Relaxed structures from a DFT study of interstitial Au in ZnTe (F-43m)

They can include metastable forms and reference structures, such as a clean host or a free molecule. Learned potentials proposed many of the starting structures, and made any amorphous part.

A periodic cell (AuTe64Zn64, net moment 1 μB), relaxed in r2SCAN+rVV10:
129
Lattice="-12.1628 0 12.1628 0 12.1628 12.1628 -12.1628 12.1628 0" pbc="T T T"
Zn -0.001 0.003 0.001
Zn -3.042 3.043 0
Zn -6.06 6.057 0.045
Zn -9.151 9.146 0.046
Zn -3.041 0.001 3.041
Zn -6.077 3.041 3.039
Zn -0.001 3.042 3.041
Zn -9.124 6.084 3.041
Zn -3.04 6.077 3.041
Zn -12.164 9.127 3.039
Zn -6.085 9.124 3.041
Zn -9.126 12.166 3.042
Te -4.561 4.557 4.561
Te -7.603 7.599 4.56
Te -10.646 10.642 4.56
Te -13.683 13.682 4.558
Zn -6.056 0.048 6.056
Zn -9.123 3.04 6.083
Zn -3.039 3.041 6.077
Zn -12.162 6.083 6.08
Zn -6.082 6.083 6.082
Zn -0.045 6.057 6.06
Zn -15.155 9.146 6.052
Zn -9.124 9.124 6.079
Zn -3.041 9.124 6.085
Zn -12.162 12.169 6.078
Zn -6.082 12.164 6.082
Zn -9.147 15.164 6.056
Te -7.602 4.557 7.602
Te -10.644 7.6 7.602
Te -4.56 7.599 7.603
Te -7.602 10.641 7.602
Te -13.673 10.653 7.6
Te -16.712 13.691 7.603
Te -10.652 13.675 7.606
Te -13.693 16.709 7.607
Zn -9.145 0.044 9.144
Zn -12.164 3.041 9.125
Zn -6.084 3.04 9.122
Zn -15.159 6.057 9.14
Zn -9.123 6.081 9.122
Zn -3.041 6.084 9.124
Zn -12.165 9.124 9.12
Zn -6.08 9.124 9.123
Zn -0.044 9.148 9.15
Zn -15.209 12.157 9.121
Zn -9.123 12.166 9.122
Zn -3.041 12.165 9.126
Zn -12.173 15.194 9.123
Zn -6.054 15.163 9.148
Zn -9.153 18.228 9.154
Te -10.644 4.557 10.644
Te -7.602 7.6 10.643
Te -16.731 10.63 10.638
Te -10.641 10.638 10.641
Te -4.559 10.642 10.646
Te -13.691 13.673 10.645
Te -16.725 16.721 10.641
Te -13.674 7.601 10.652
Te -19.764 13.689 10.653
Te -7.605 13.675 10.653
Te -10.656 16.706 10.654
Te -13.691 19.759 10.655
Zn -9.126 3.04 12.163
Zn -12.163 6.079 12.164
Zn -6.081 6.082 12.161
Zn -15.204 9.123 12.161
Zn -9.121 9.124 12.165
Zn -3.038 9.127 12.163
Zn -18.245 12.16 12.159
Zn -12.164 12.161 12.163
Zn -6.077 12.169 12.162
Zn -15.206 15.203 12.163
Zn -9.124 15.195 12.171
Zn -12.172 18.242 12.172
Te -13.683 4.556 13.683
Te -16.714 7.602 13.694
Te -10.651 7.601 13.674
Te -13.685 10.642 13.684
Te -19.766 10.651 13.692
Te -7.6 10.652 13.674
Te -22.808 13.682 13.685
Te -16.723 13.676 13.679
Te -10.645 13.675 13.688
Te -4.558 13.682 13.684
Te -19.759 16.708 13.672
Te -13.687 16.716 13.686
Te -7.607 16.709 13.693
Te -16.709 19.756 13.67
Te -10.657 19.758 13.693
Te -13.683 22.807 13.683
Zn -9.141 6.056 15.159
Zn -12.164 9.123 15.202
Zn -6.051 9.146 15.153
Zn -15.205 12.164 15.204
Zn -9.122 12.159 15.206
Zn -18.243 15.198 15.197
Zn -12.164 15.203 15.205
Zn -15.202 18.242 15.202
Te -19.754 19.758 16.599
Te -13.693 7.603 16.715
Te -16.725 10.638 16.725
Te -10.641 10.633 16.728
Te -19.761 13.674 16.714
Te -13.681 13.678 16.723
Te -7.603 13.69 16.713
Te -22.805 16.725 16.724
Te -16.72 16.71 16.718
Te -10.641 16.721 16.725
Te -13.673 19.759 16.71
Te -16.725 22.802 16.726
Zn -12.161 12.162 18.244
Zn -15.199 15.199 18.242
Zn -18.227 18.235 18.227
Zn -21.271 21.282 18.249
Te -13.691 10.652 19.765
Te -16.713 13.673 19.761
Te -10.653 13.689 19.765
Te -19.768 16.601 19.77
Te -13.672 16.709 19.759
Au -19.778 19.713 19.774
Te -22.928 19.758 19.772
Te -16.601 19.758 19.754
Te -19.764 22.926 19.762
Zn -18.256 21.279 21.269
Te -13.684 13.682 22.808
Te -16.724 16.727 22.805
Te -22.804 22.804 22.805
Te -19.774 19.757 22.929

A periodic cell (AuTe27Zn27, charge +1), relaxed in r2SCAN+rVV10 with forces of up to 0.11 eV/Å left:
55
Lattice="9.1221 0 -9.1221 0 9.1221 -9.1221 9.1221 9.1221 0" pbc="T T T"
Te 10.624 10.622 -16.722
Te 13.679 13.689 -16.708
Te 16.713 16.716 -16.717
Zn 9.115 6.099 -15.206
Zn 15.255 12.281 -15.152
Zn 12.042 9.097 -15.126
Te 7.579 10.621 -13.695
Te 10.572 13.714 -13.739
Te 13.673 16.713 -13.686
Te 10.634 7.555 -13.631
Te 16.769 13.706 -13.623
Te 13.689 10.712 -13.518
Zn 9.096 9.131 -12.173
Zn 15.18 15.217 -12.157
Zn 12.011 12.276 -12.137
Te 4.546 10.626 -10.662
Te 10.608 10.635 -10.653
Te 7.529 13.723 -10.703
Te 13.661 13.667 -10.66
Te 10.565 16.744 -10.707
Te 10.663 4.529 -10.61
Te 7.631 7.558 -10.645
Te 13.661 7.599 -10.628
Te 16.718 10.642 -10.627
Zn 9.132 12.296 -9.259
Zn 11.995 15.138 -9.272
Zn 6.12 9.092 -9.233
Zn 9.14 6.048 -9.097
Zn 15.184 6.102 -9.106
Zn 12.145 9.137 -9.122
Zn 18.218 9.122 -9.11
Zn 3.067 12.137 -9.091
Zn 15.172 12.15 -9.121
Te 4.487 7.406 -7.684
Te 7.586 4.531 -7.619
Te 10.632 7.602 -7.609
Te 13.663 10.631 -7.605
Te 7.726 10.71 -7.61
Te 10.61 13.671 -7.602
Au 5.184 9.918 -6.947
Zn 9.085 3.016 -6.098
Zn 6.067 6.031 -6.092
Zn 12.15 6.103 -6.089
Zn 9.143 9.112 -6.063
Zn 15.181 9.116 -6.089
Zn 12.152 12.155 -6.096
Te 4.538 4.537 -4.571
Te 7.537 7.62 -4.621
Te 10.642 10.642 -4.564
Zn 6.056 3.019 -3.07
Zn 9.053 6.112 -3.104
Zn 12.155 9.116 -3.063
Zn 0.025 3.021 -3.008
Zn 3.064 6.045 -3.007
Zn 6.105 9.09 -2.99

A periodic cell (AuTe27Zn27, charge +1), relaxed in r2SCAN+rVV10 with forces of up to 0.17 eV/Å left:
55
Lattice="9.1221 0 -9.1221 0 9.1221 -9.1221 9.1221 9.1221 0" pbc="T T T"
Te 13.647 13.632 -16.659
Te 10.664 10.653 -16.648
Te 16.666 16.778 -16.535
Zn 15.2 12.121 -15.155
Zn 9.1 6.051 -15.142
Zn 12.165 9.1 -15.148
Te 10.603 7.588 -13.664
Te 7.564 10.622 -13.68
Te 10.658 13.622 -13.668
Te 16.683 13.667 -13.651
Te 13.636 16.711 -13.677
Te 13.694 10.595 -13.631
Zn 9.092 3.062 -12.136
Zn 6.055 6.099 -12.142
Zn 12.104 6.075 -12.147
Zn 9.076 9.111 -12.142
Zn 12.169 12.121 -12.12
Te 7.497 13.48 -10.681
Te 10.789 16.784 -10.651
Te 10.613 4.547 -10.623
Te 7.572 7.585 -10.627
Te 13.62 7.582 -10.642
Te 4.518 10.626 -10.633
Te 10.604 10.615 -10.636
Te 16.703 10.646 -10.617
Te 13.665 13.672 -10.636
Au 8.274 15.983 -9.923
Zn 12.133 3.047 -9.117
Zn 6.06 3.059 -9.108
Zn 3.056 6.059 -9.092
Zn 9.089 6.076 -9.111
Zn 15.031 6.061 -9.056
Zn 6.051 9.108 -9.121
Zn 12.106 9.102 -9.119
Zn 9.094 12.104 -9.096
Zn 9.151 0.122 -9.048
Te 7.576 4.544 -7.589
Te 4.536 7.59 -7.584
Te 10.614 7.572 -7.593
Te 7.56 10.604 -7.587
Te 13.591 10.674 -7.637
Te 10.557 13.709 -7.642
Zn 9.078 3.049 -6.06
Zn 6.057 6.072 -6.093
Zn 12.123 6.084 -6.07
Zn 9.09 9.091 -6.092
Zn 12.075 12.201 -6.116
Zn 5.906 0.128 -6.031
Te 4.474 4.576 -4.604
Te 7.578 7.565 -4.564
Te 10.558 10.672 -4.604
Zn 3.046 0.13 -3.167
Zn 5.909 2.977 -3.167
Zn 9.163 6.036 -3.132
Zn 6.103 9.072 -2.985

A periodic cell (AuTe27Zn27, charge +1), relaxed in r2SCAN+rVV10 with forces of up to 0.10 eV/Å left:
55
Lattice="9.1221 0 -9.1221 0 9.1221 -9.1221 9.1221 9.1221 0" pbc="T T T"
Te 13.666 13.673 -16.774
Te 10.638 10.624 -16.734
Te 16.725 16.713 -16.731
Te 10.645 7.591 -13.68
Te 7.595 10.639 -13.679
Te 13.676 10.59 -13.683
Te 10.591 13.673 -13.708
Au 13.667 13.712 -13.657
Te 16.773 13.682 -13.666
Te 13.685 16.771 -13.686
Zn 9.13 9.129 -12.185
Zn 6.13 6.141 -12.119
Zn 12.123 12.136 -12.118
Te 10.648 4.56 -10.651
Te 4.569 10.639 -10.651
Te 7.628 7.625 -10.616
Te 13.683 7.591 -10.648
Te 10.63 10.624 -10.63
Te 16.731 10.624 -10.639
Te 7.602 13.675 -10.645
Te 13.705 13.683 -10.589
Te 10.64 16.715 -10.644
Zn 6.116 3.007 -9.097
Zn 3.02 6.104 -9.102
Zn 9.125 6.06 -9.123
Zn 6.064 9.131 -9.114
Zn 12.187 9.124 -9.128
Zn 9.12 12.182 -9.12
Zn 9.124 18.234 -9.124
Te 7.597 4.563 -7.596
Te 4.566 7.592 -7.6
Te 10.619 7.619 -7.627
Te 7.607 10.632 -7.609
Te 13.677 10.641 -7.598
Te 10.643 13.674 -7.602
Zn 6.11 0.021 -6.112
Zn 9.097 3.005 -6.115
Zn 3.046 3.053 -6.077
Zn 0.018 6.101 -6.103
Zn 6.074 6.081 -6.071
Zn 12.123 6.127 -6.129
Zn 3.018 9.1 -6.105
Zn 9.117 9.128 -6.064
Zn 6.112 12.136 -6.106
Te 4.562 4.556 -4.562
Te 7.601 7.592 -4.566
Te 10.646 10.641 -4.569
Zn 3.014 0.022 -3.016
Zn 0.024 3.012 -3.013
Zn 6.08 3.054 -3.045
Zn 3.052 6.08 -3.048
Zn 9.107 6.1 -3.024
Zn 6.104 9.103 -3.021
Zn 3.014 3.009 -0.028
Zn 6.1 6.097 -0.018

A periodic cell (AuTe64Zn64, charge -1), relaxed in r2SCAN+rVV10:
129
Lattice="-12.1628 0 12.1628 0 12.1628 12.1628 -12.1628 12.1628 0" pbc="T T T"
Zn -6.089 6.078 0.047
Zn -9.163 9.148 0.072
Zn -3.044 0.015 3.042
Te -4.562 4.562 4.558
Te -7.605 7.603 4.561
Te -10.646 10.645 4.559
Te -13.676 13.699 4.554
Zn -15.129 9.153 6.043
Zn -6.066 0.074 6.057
Zn -3.039 3.045 6.083
Zn -6.083 6.087 6.078
Zn -0.054 6.077 6.082
Zn -9.124 9.13 6.078
Zn -12.167 12.177 6.078
Zn -9.14 15.154 6.061
Te -7.603 4.564 7.6
Te -10.643 7.602 7.598
Te -4.563 7.604 7.602
Te -7.601 10.647 7.6
Te -13.668 10.666 7.602
Te -16.704 13.698 7.607
Te -10.66 13.67 7.603
Te -13.7 16.705 7.612
Zn -9.149 0.071 9.138
Zn -6.085 3.039 9.12
Zn -15.155 6.077 9.115
Zn -9.125 6.083 9.122
Zn -3.042 6.083 9.124
Zn -12.169 9.129 9.117
Zn -6.08 9.13 9.122
Zn -15.243 12.124 9.134
Zn -9.125 12.172 9.123
Zn -12.183 15.182 9.129
Zn -6.059 15.155 9.14
Zn -0.08 9.15 9.155
Zn -9.153 18.253 9.157
Te -10.646 4.562 10.643
Te -13.677 7.612 10.648
Te -7.6 7.603 10.641
Te -16.785 10.574 10.585
Te -10.645 10.644 10.642
Te -4.559 10.647 10.644
Te -13.703 13.653 10.636
Te -16.722 16.717 10.644
Te -19.759 13.697 10.66
Te -7.606 13.673 10.657
Te -10.664 16.694 10.656
Te -13.704 19.756 10.668
Zn -15.215 3.076 12.144
Zn -15.231 9.141 12.136
Zn -18.232 12.129 12.127
Zn -12.161 0.013 12.158
Zn -9.119 3.045 12.162
Zn -12.166 6.099 12.159
Zn -6.078 6.083 12.162
Zn -9.121 9.129 12.165
Zn -3.036 9.128 12.165
Zn -12.177 12.153 12.165
Zn -6.08 12.179 12.162
Zn -15.207 15.184 12.157
Zn -9.137 15.187 12.176
Zn -12.176 18.227 12.169
Te -13.681 4.569 13.682
Te -16.717 7.609 13.69
Te -10.652 7.609 13.672
Te -13.688 10.622 13.681
Te -19.765 10.661 13.695
Te -7.606 10.669 13.663
Te -22.807 13.693 13.687
Te -16.73 13.658 13.666
Te -10.649 13.657 13.691
Te -4.555 13.699 13.675
Te -19.755 16.705 13.666
Te -13.689 16.697 13.682
Te -7.617 16.706 13.695
Te -16.697 19.757 13.662
Te -10.673 19.754 13.7
Te -13.683 22.817 13.682
Zn -6.045 9.157 15.121
Zn -12.145 3.074 15.213
Zn -15.207 6.091 15.199
Zn -9.12 6.077 15.152
Zn -18.25 9.127 15.198
Zn -12.147 9.136 15.218
Zn -9.142 12.134 15.227
Zn -21.286 12.17 15.2
Zn -15.201 12.158 15.19
Zn -18.235 15.19 15.186
Zn -12.166 15.188 15.203
Zn -6.086 15.21 15.197
Zn -15.203 18.229 15.197
Zn -9.128 18.248 15.2
Zn -12.169 21.29 15.197
Te -19.723 19.772 16.537
Te -13.697 7.608 16.711
Te -16.725 10.644 16.72
Te -19.762 13.67 16.703
Te -13.675 13.658 16.72
Te -7.615 13.699 16.697
Te -22.792 16.748 16.737
Te -16.716 16.701 16.711
Te -10.648 16.72 16.719
Te -13.668 19.756 16.694
Te -16.722 22.813 16.72
Te -10.598 10.582 16.768
Zn -15.203 9.128 18.243
Zn -12.138 12.133 18.223
Zn -18.243 12.173 18.239
Zn -15.193 15.191 18.228
Zn -9.125 15.205 18.242
Zn -12.166 18.248 18.236
Zn -18.219 18.264 18.218
Zn -21.18 21.215 18.343
Te -13.671 16.706 19.749
Au -19.79 19.589 19.749
Te -16.545 19.769 19.721
Te -13.7 10.664 19.758
Te -16.706 13.67 19.76
Te -10.668 13.698 19.75
Te -19.765 16.552 19.766
Te -22.987 19.766 19.804
Te -19.77 23.003 19.759
Zn -18.37 21.192 21.155
Zn -15.202 12.172 21.283
Zn -12.167 15.21 21.277
Te -13.688 13.694 22.806
Te -16.738 16.75 22.791
Te -22.81 22.808 22.806
Te -19.809 19.767 22.982

A periodic cell (AuTe27Zn27, charge -1), relaxed in r2SCAN+rVV10:
55
Lattice="9.1221 0 -9.1221 0 9.1221 -9.1221 9.1221 9.1221 0" pbc="T T T"
Te 10.632 10.621 -16.709
Te 13.647 13.694 -16.699
Te 16.726 16.714 -16.712
Zn 15.15 12.2 -15.128
Te 10.737 7.531 -13.773
Te 7.624 10.599 -13.849
Te 13.665 10.63 -13.677
Te 10.61 13.681 -13.664
Te 16.73 13.693 -13.69
Te 13.666 16.726 -13.67
Zn 9.215 8.998 -12.255
Zn 9.122 3.051 -12.165
Zn 15.202 9.129 -12.161
Zn 12.195 12.188 -12.181
Zn 15.189 15.181 -12.176
Zn 6.102 12.123 -12.058
Au 7.908 10.741 -10.9
Te 7.643 7.463 -10.688
Te 13.669 7.596 -10.651
Te 10.823 10.602 -10.664
Te 10.642 4.561 -10.646
Te 16.723 10.642 -10.643
Te 4.384 10.677 -10.623
Te 13.682 13.687 -10.643
Te 7.557 13.873 -10.6
Te 10.642 16.715 -10.632
Zn 6.337 9.412 -9.375
Zn 6.08 3.051 -9.121
Zn 12.088 3.064 -9.076
Zn 3.08 6.124 -9.082
Zn 9.127 6.05 -9.111
Zn 15.145 6.153 -9.074
Zn 12.194 9.092 -9.092
Zn 18.241 9.123 -9.121
Zn 9.03 12.148 -9.106
Te 4.668 7.669 -7.706
Te 10.653 13.652 -7.651
Te 7.592 4.564 -7.601
Te 10.611 7.608 -7.592
Te 13.678 10.639 -7.6
Te 7.573 10.682 -7.417
Zn 3.125 9.092 -6.159
Zn 3.046 3.065 -6.078
Zn 9.132 3.056 -6.119
Zn 6.027 6.112 -6.111
Zn 12.126 6.101 -6.059
Zn 15.175 9.098 -6.11
Zn 9.145 15.171 -6.124
Zn 9.103 9.126 -6.035
Te 4.612 4.52 -4.556
Te 7.579 7.589 -4.564
Te 10.641 10.647 -4.565
Zn 3.083 6.041 -3.056
Zn 9.104 6.131 -3.028
Zn 12.12 9.125 -3.034

A periodic cell (AuTe27Zn27, net moment 1 μB), relaxed in r2SCAN+rVV10 with forces of up to 0.10 eV/Å left:
55
Lattice="9.1221 0 -9.1221 0 9.1221 -9.1221 9.1221 9.1221 0" pbc="T T T"
Te 10.635 10.635 -16.78
Te 13.7 13.653 -16.805
Te 16.715 16.726 -16.766
Zn 9.122 6.163 -15.177
Zn 12.083 9.135 -15.172
Zn 15.181 12.195 -15.2
Te 7.567 10.678 -13.837
Te 10.655 13.67 -13.757
Te 13.68 16.698 -13.75
Te 13.673 10.643 -13.719
Te 16.719 13.699 -13.713
Te 10.534 7.707 -13.616
Zn 12.1 6.154 -12.212
Zn 12.198 12.195 -12.218
Zn 15.182 15.19 -12.201
Zn 8.917 9.34 -12.007
Te 10.625 4.571 -10.692
Te 13.667 7.617 -10.689
Te 4.41 10.61 -10.722
Te 16.712 10.649 -10.683
Te 10.734 10.69 -10.66
Te 13.666 13.697 -10.665
Te 7.614 13.847 -10.726
Te 10.633 16.72 -10.682
Te 7.546 7.532 -10.639
Au 7.279 10.966 -10.342
Zn 12.122 3.056 -9.173
Zn 9.114 6.065 -9.156
Zn 15.181 6.131 -9.161
Zn 12.185 9.134 -9.152
Zn 15.193 12.176 -9.164
Zn 6.002 9.063 -9.099
Zn 9.189 12.232 -9.144
Zn 12.149 15.222 -9.148
Te 10.656 7.583 -7.663
Te 7.575 4.57 -7.641
Te 4.487 7.599 -7.572
Te 13.668 10.665 -7.636
Te 10.621 13.739 -7.595
Te 7.612 10.627 -7.491
Zn 9.133 3.061 -6.18
Zn 12.184 6.058 -6.161
Zn 15.175 9.117 -6.158
Zn 6.061 6.087 -6.11
Zn 9.176 9.073 -6.096
Zn 12.151 12.19 -6.121
Te 4.506 4.603 -4.592
Te 7.588 7.606 -4.613
Te 10.634 10.652 -4.609
Zn 6.065 3.08 -3.162
Zn 9.179 6.136 -3.155
Zn 6.078 9.138 -3.079
Zn 12.112 9.065 -3.147
Zn 9.11 12.175 -3.08
Zn 9.105 9.133 -0.048

A periodic cell (AuTe27Zn27, charge +1), relaxed in r2SCAN+rVV10 with forces of up to 0.19 eV/Å left:
55
Lattice="9.1221 0 -9.1221 0 9.1221 -9.1221 9.1221 9.1221 0" pbc="T T T"
Te 10.701 10.577 -16.77
Te 16.801 16.667 -16.776
Te 13.674 13.691 -16.715
Zn 9.141 6.067 -15.168
Zn 15.179 12.19 -15.166
Te 10.477 13.625 -13.762
Te 10.655 7.586 -13.667
Te 7.621 10.624 -13.669
Te 13.674 10.63 -13.657
Te 16.728 13.682 -13.652
Te 13.745 16.89 -13.74
Au 12.948 14.453 -12.864
Zn 9.133 9.096 -12.158
Zn 15.197 9.111 -12.156
Zn 6.186 6.116 -12.086
Zn 12.1 12.063 -12.121
Te 16.799 10.563 -10.666
Te 10.718 16.648 -10.686
Te 10.646 4.559 -10.636
Te 7.607 7.633 -10.582
Te 13.685 7.596 -10.633
Te 10.598 10.617 -10.596
Te 4.579 10.654 -10.641
Te 7.598 13.676 -10.631
Te 13.758 13.581 -10.429
Zn 9.213 18.17 -9.173
Zn 9.139 6.075 -9.12
Zn 12.178 9.117 -9.12
Zn 6.057 9.155 -9.081
Zn 9.093 12.18 -9.085
Zn 6.271 2.874 -9.04
Zn 3.038 6.064 -9.048
Te 7.62 4.558 -7.588
Te 4.577 7.582 -7.579
Te 10.605 7.635 -7.607
Te 13.702 10.616 -7.594
Te 7.575 10.66 -7.565
Te 10.634 13.657 -7.567
Zn 6.259 0.043 -6.221
Zn 9.081 2.88 -6.227
Zn 12.136 6.143 -6.16
Zn 3.055 3.037 -6.064
Zn 6.084 6.075 -6.054
Zn 3.065 9.1 -6.056
Zn 9.101 9.152 -6.056
Te 4.563 4.55 -4.556
Te 7.599 7.601 -4.558
Te 10.641 10.647 -4.558
Zn 3.041 0.052 -3.026
Zn 0.02 3.049 -3.034
Zn 6.087 3.055 -3.043
Zn 3.052 6.079 -3.027
Zn 9.083 6.092 -3.026
Zn 3.06 3.061 -0.012
Zn 6.074 6.077 -0.003

A periodic cell (AuTe27Zn27, charge +1), relaxed in HSE06:
55
Lattice="9.1221 0 -9.1221 0 9.1221 -9.1221 9.1221 9.1221 0" pbc="T T T"
Te 10.665 10.561 -16.796
Te 16.772 16.653 -16.788
Te 13.655 13.689 -16.731
Zn 15.164 12.191 -15.18
Te 10.442 13.638 -13.813
Te 10.635 7.584 -13.68
Te 7.589 10.61 -13.689
Te 13.646 10.635 -13.68
Te 16.71 13.683 -13.667
Te 13.737 16.859 -13.727
Au 12.861 14.417 -12.904
Zn 9.125 9.107 -12.176
Zn 15.166 9.109 -12.182
Zn 6.177 6.127 -12.103
Zn 12.077 12.059 -12.129
Te 13.666 7.585 -10.656
Te 16.771 10.561 -10.692
Te 7.579 13.664 -10.658
Te 10.686 16.642 -10.714
Te 10.63 4.551 -10.648
Te 7.614 7.644 -10.594
Te 4.558 10.648 -10.642
Te 10.579 10.632 -10.607
Te 13.765 13.63 -10.475
Zn 12.162 9.118 -9.154
Zn 9.175 18.155 -9.198
Zn 6.222 2.868 -9.076
Zn 12.156 3.051 -9.137
Zn 3.031 6.084 -9.073
Zn 9.123 6.065 -9.132
Zn 6.056 9.153 -9.093
Zn 9.08 12.194 -9.091
Te 7.589 4.546 -7.615
Te 4.558 7.598 -7.591
Te 10.584 7.653 -7.636
Te 13.673 10.611 -7.612
Te 7.563 10.67 -7.58
Te 10.637 13.664 -7.588
Zn 6.221 0.024 -6.239
Zn 9.045 2.859 -6.247
Zn 12.121 6.166 -6.201
Zn 3.047 3.039 -6.078
Zn 0.006 6.062 -6.061
Zn 6.059 6.071 -6.079
Zn 3.032 9.101 -6.072
Zn 9.083 9.157 -6.071
Te 4.553 4.548 -4.566
Te 7.566 7.605 -4.584
Te 10.633 10.645 -4.574
Zn 0.005 3.044 -3.05
Zn 6.064 3.039 -3.055
Zn 9.052 6.084 -3.064
Zn 3.024 0.047 -3.034
Zn 3.03 6.069 -3.044
Zn 6.056 6.063 -0.028

A periodic cell (AuTe27Zn27, net moment 1 μB), relaxed in HSE06:
55
Lattice="9.1221 0 -9.1221 0 9.1221 -9.1221 9.1221 9.1221 0" pbc="T T T"
Te 13.694 13.681 -16.824
Te 10.641 10.641 -16.728
Te 16.727 16.724 -16.727
Te 10.645 7.602 -13.68
Te 7.603 10.639 -13.679
Te 13.682 10.555 -13.681
Au 13.67 13.633 -13.673
Te 10.546 13.678 -13.675
Te 16.823 13.68 -13.694
Te 13.682 16.825 -13.688
Zn 9.111 9.114 -12.166
Zn 15.196 15.208 -12.171
Zn 12.12 12.14 -12.115
Te 10.643 4.564 -10.644
Te 7.597 7.588 -10.646
Te 13.679 7.602 -10.646
Te 4.568 10.639 -10.643
Te 10.617 10.608 -10.62
Te 16.728 10.643 -10.642
Te 7.603 13.673 -10.645
Te 10.643 16.724 -10.643
Te 13.672 13.677 -10.542
Zn 6.099 3.026 -9.096
Zn 3.02 6.106 -9.087
Zn 9.122 6.085 -9.124
Zn 6.081 9.118 -9.131
Zn 12.166 9.116 -9.112
Zn 9.12 12.168 -9.118
Te 7.602 4.563 -7.603
Te 4.566 7.603 -7.6
Te 10.64 7.591 -7.603
Te 7.617 10.614 -7.619
Te 13.677 10.639 -7.605
Te 10.644 13.673 -7.602
Zn 6.103 0.037 -6.102
Zn 3.046 3.048 -6.079
Zn 9.099 3.027 -6.097
Zn 0.036 6.105 -6.103
Zn 6.082 6.087 -6.079
Zn 12.169 6.091 -6.082
Zn 3.025 9.107 -6.098
Zn 9.132 9.119 -6.08
Zn 6.117 12.152 -6.114
Te 4.562 4.56 -4.562
Te 7.601 7.602 -4.566
Te 10.643 10.64 -4.569
Zn 3.023 0.037 -3.024
Zn 0.029 3.029 -3.027
Zn 6.081 3.047 -3.043
Zn 3.045 6.086 -3.043
Zn 9.092 6.106 -3.02
Zn 6.102 9.106 -3.023
Zn 0.002 0.005 -0.002
Zn 3.027 3.028 -0.026
Zn 6.106 6.106 -0.035

A periodic cell (AuTe27Zn27, charge -1), relaxed in HSE06:
55
Lattice="9.1221 0 -9.1221 0 9.1221 -9.1221 9.1221 9.1221 0" pbc="T T T"
Te 13.715 13.683 -16.876
Te 10.649 10.648 -16.719
Te 16.729 16.727 -16.727
Zn 15.198 12.189 -15.197
Zn 12.231 15.157 -15.146
Te 10.639 7.611 -13.675
Te 13.684 10.509 -13.677
Te 7.612 10.635 -13.675
Au 13.666 13.612 -13.674
Te 10.497 13.678 -13.652
Te 16.876 13.677 -13.717
Te 13.679 16.888 -13.692
Zn 12.162 6.092 -12.159
Zn 15.129 15.149 -12.235
Zn 9.101 9.106 -12.139
Zn 12.155 12.173 -12.147
Te 7.561 7.549 -10.684
Te 10.636 4.571 -10.634
Te 13.673 7.611 -10.638
Te 4.572 10.634 -10.635
Te 10.623 10.615 -10.629
Te 16.721 10.649 -10.649
Te 7.607 13.669 -10.645
Te 10.643 16.726 -10.642
Te 13.648 13.673 -10.486
Zn 9.125 0.016 -9.123
Zn 6.088 3.038 -9.089
Zn 3.021 6.106 -9.069
Zn 9.12 6.12 -9.126
Zn 6.113 9.111 -9.142
Zn 12.138 9.111 -9.103
Zn 9.12 12.148 -9.116
Te 7.612 4.571 -7.611
Te 4.573 7.614 -7.607
Te 10.67 7.557 -7.572
Te 7.607 10.621 -7.607
Te 13.673 10.635 -7.613
Te 10.643 13.668 -7.604
Zn 6.097 0.053 -6.098
Zn 3.046 3.044 -6.08
Zn 9.094 3.041 -6.084
Zn 0.053 6.102 -6.103
Zn 6.088 6.093 -6.086
Zn 3.034 9.099 -6.09
Zn 9.141 9.115 -6.107
Te 4.563 4.564 -4.562
Te 7.607 7.611 -4.572
Te 10.636 10.637 -4.573
Zn 3.028 0.053 -3.029
Zn 0.036 3.042 -3.04
Zn 6.082 3.043 -3.042
Zn 9.076 6.106 -3.022
Zn 6.096 9.094 -3.028
Zn 6.108 6.105 -0.053
Zn 3.04 3.04 -0.03

A periodic cell (AuTe27Zn27, net moment 1 μB), relaxed in HSE06:
55
Lattice="9.1221 0 -9.1221 0 9.1221 -9.1221 9.1221 9.1221 0" pbc="T T T"
Te 13.662 13.707 -16.823
Te 10.644 10.619 -16.75
Te 16.73 16.714 -16.748
Zn 15.072 12.28 -15.094
Te 10.624 7.597 -13.68
Te 7.592 10.633 -13.687
Te 13.635 10.56 -13.65
Te 10.526 13.652 -13.698
Te 16.804 13.697 -13.687
Te 13.693 16.829 -13.716
Au 13.425 13.814 -13.461
Zn 6.111 6.103 -12.174
Zn 12.152 6.083 -12.169
Zn 9.088 9.103 -12.167
Zn 12.064 12.062 -12.073
Te 16.729 10.622 -10.663
Te 7.594 13.671 -10.65
Te 10.658 16.704 -10.672
Te 10.625 4.564 -10.648
Te 7.571 7.608 -10.621
Te 13.658 7.6 -10.645
Te 4.555 10.636 -10.649
Te 10.552 10.594 -10.575
Te 13.675 13.649 -10.541
Zn 6.112 2.994 -9.104
Zn 3.018 6.088 -9.101
Zn 9.104 6.08 -9.129
Zn 12.145 9.107 -9.109
Zn 6.073 9.155 -9.091
Zn 9.049 12.159 -9.068
Te 7.589 4.552 -7.608
Te 4.551 7.594 -7.605
Te 10.587 7.617 -7.602
Te 13.664 10.634 -7.614
Te 10.63 13.666 -7.611
Te 7.51 10.695 -7.532
Zn 6.114 0.038 -6.135
Zn 9.091 2.994 -6.13
Zn 0.026 6.094 -6.108
Zn 6.067 6.081 -6.08
Zn 12.146 6.123 -6.14
Zn 3.019 9.097 -6.093
Zn 9.068 9.161 -6.092
Zn 12.152 12.166 -6.086
Te 4.545 4.552 -4.567
Te 7.589 7.596 -4.569
Te 10.627 10.637 -4.578
Zn 3.028 0.033 -3.05
Zn 0.017 3.033 -3.044
Zn 6.069 3.047 -3.047
Zn 9.091 6.092 -3.034
Zn 6.078 9.096 -3.035
Zn 3.024 3.036 -0.033
Zn 6.09 6.099 -0.043
Zn 9.134 9.104 -0.032
